Simulation summary

trigonal ordered GaP0.5As0.5 (P3m1), same cell size and shape as In2PAs by PBE0 (remark: doubtful: the run may have ended in a false, metastable or unconverged electronic or spin state) -> computed lowest direct bandgap 0.338 eV; vs measured: GaP0.5As0.5 (alloy, F-43m): smallest direct gap = 2.04 eV (polycrystal, 1e+17 carriers per cm³, 300 K, electroreflectance)
monoclinic Hf2TiCrN4 (P2/m), (100)-plane biaxial strain: -1.5% by r2SCAN+rVV10 -> density of electronic states g(E) within roughly 0.2 eV on either side of the Fermi level 0.390 states/eV per atom, spin polarisation in the vicinity of the Fermi level -3.42 %, largest on-site spin moment 2.343 μB
orthorhombic silicon carbide (SiC) (Amm2), (001)-plane biaxial strain: +2% by non-SCC DFTB (tight binding) (remark: without LO-TO splitting) -> highest phonon wavenumber at q = 0 (without LO–TO splitting) 893 1/cm; vs measured: unstrained SiC (3C (zinc blende), F-43m): highest zone-centre phonon = 797.5 cm⁻¹ (292 K, FTIR reflectance)
tetragonal ordered Sr0.5Ca0.5TiO3 (P4/mmm), same cell size and shape as BaCaTi2O6 by HSE06 -> computed lowest direct bandgap 3.298 eV